## Cu2MnSn (space group No. 63), under biaxial strain of -0.75% in the (100) plane
LDA results
density of states within about 0.2 eV of the Fermi level: 0.481 states/eV per atom
spin polarisation near the Fermi level: -27.21 %
largest spin moment on one atom: 3.818 μB
observed: unstrained Cu2MnSn (Heusler, Fm-3m): ordered moment 4.1 μB (for Mn)

## W3GeSi5 (space group No. 44), applied [100]–[001] shear of +2.25%
LDA results
density of states within about 0.2 eV of the Fermi level: 0.121 states/eV per atom

## TiSnNbS6 (space group No. 8)
PBE+D3(BJ) results
remark: doubtful
density of states within about 0.2 eV of the Fermi level: 0.296 states/eV per atom

## La2NiZnBi4 (space group P-4m2), at 4 GPa
PBEsol results
density of states within about 0.2 eV of the Fermi level: 0.439 states/eV per atom

## ReSTe (space group No. 187)
LAK results
density of states within about 0.2 eV of the Fermi level: 0.484 states/eV per atom
spin polarisation near the Fermi level: 40.17 %
largest spin moment on one atom: 1.170 μB

## Ba2ZrRuO6 (space group No. 225)
SCAN results
density of states within about 0.2 eV of the Fermi level: 0.715 states/eV per atom
largest spin moment on one atom: 0.000 μB

## AuAg3Sn4 (space group No. 10)
PBEsol results
density of states within about 0.2 eV of the Fermi level: 0.357 states/eV per atom

## Co3GeSi2 (space group No. 65)
PBEsol results
density of states within about 0.2 eV of the Fermi level: 0.837 states/eV per atom
spin polarisation near the Fermi level: -48.67 %
largest spin moment on one atom: 0.530 μB

## ordered TaAs0.5P0.5 (space group No. 44), uniaxially strained by +1% along [010]
RPBE results
density of states within about 0.2 eV of the Fermi level: 0.139 states/eV per atom

## Sc2V2GeSi (space group No. 99)
PBEsol results
density of states within about 0.2 eV of the Fermi level: 0.999 states/eV per atom
spin polarisation near the Fermi level: 0.93 %
largest spin moment on one atom: 0.121 μB

## MoFeB2 (space group No. 109)
r2SCAN results
density of states within about 0.2 eV of the Fermi level: 0.379 states/eV per atom
spin polarisation near the Fermi level: -16.14 %
largest spin moment on one atom: 2.157 μB

## YCu2PS2 (space group I4/mmm)
PBE results
density of states within about 0.2 eV of the Fermi level: 0.857 states/eV per atom

## FeZn (space group No. 221)
r2SCAN results
density of states within about 0.2 eV of the Fermi level: 0.517 states/eV per atom
mean Fermi velocity: 5.647 10⁵ m/s
spin polarisation near the Fermi level: -48.03 %
largest spin moment on one atom: 2.811 μB

## MoReS4, ultrathin sheet, at the lattice parameters of MoReSe4
PBEsol results
density of states within about 0.2 eV of the Fermi level: 0.460 states/eV per atom

## LaCrGe3 (space group No. 194), uniaxially strained by +3% along [11-20]
vdW-DF-cx results
density of states within about 0.2 eV of the Fermi level: 0.403 states/eV per atom
spin polarisation near the Fermi level: -29.50 %
largest spin moment on one atom: 1.556 μB
observed: unstrained LaCrGe3 (hexagonal perovskite, P63/mmc): ordered moment 1.4 μB (for Cr, 5 K, neutron powder diffraction)

## Mn2AgZn (space group No. 123)
PBE results
remark: not the ground state
density of states within about 0.2 eV of the Fermi level: 0.870 states/eV per atom
mean Fermi velocity: 3.450 10⁵ m/s
spin polarisation near the Fermi level: -66.88 %
largest spin moment on one atom: 3.355 μB

## VWS2Se2 (space group No. 156), at the lattice parameters of TaWS2Se2
LDA results
density of states within about 0.2 eV of the Fermi level: 0.474 states/eV per atom
spin polarisation near the Fermi level: -23.24 %
largest spin moment on one atom: 0.446 μB

## WC-type MoP
r2SCAN results
density of states within about 0.2 eV of the Fermi level: 0.372 states/eV per atom
mean Fermi velocity: 6.404 10⁵ m/s

## Ni (space group Fm-3m)
PBE results
density of states within about 0.2 eV of the Fermi level: 1.597 states/eV per atom
mean Fermi velocity: 2.945 10⁵ m/s
spin polarisation near the Fermi level: -78.96 %
largest spin moment on one atom: 0.666 μB
observed: ordered moment 0.62 μB (for Ni, neutron scattering)

## Pb7C (space group No. 38)
r2SCAN results
density of states within about 0.2 eV of the Fermi level: 0.384 states/eV per atom

## Hf3CN2 (space group No. 164), under biaxial strain of +1.6% in the (0001) plane
TPSS results
density of states within about 0.2 eV of the Fermi level: 0.275 states/eV per atom

## Sr2TiNbO6 (space group No. 123), under an applied pressure of 8 GPa
PBE results
density of states within about 0.2 eV of the Fermi level: 0.190 states/eV per atom

## V2WMo (space group Fm-3m)
PBE results
density of states within about 0.2 eV of the Fermi level: 0.754 states/eV per atom
mean Fermi velocity: 5.871 10⁵ m/s

## Ge4C (space group No. 74), at the lattice parameters of Si4C
GFN1-xTB (tight binding) results
density of states within about 0.2 eV of the Fermi level: 0.281 states/eV per atom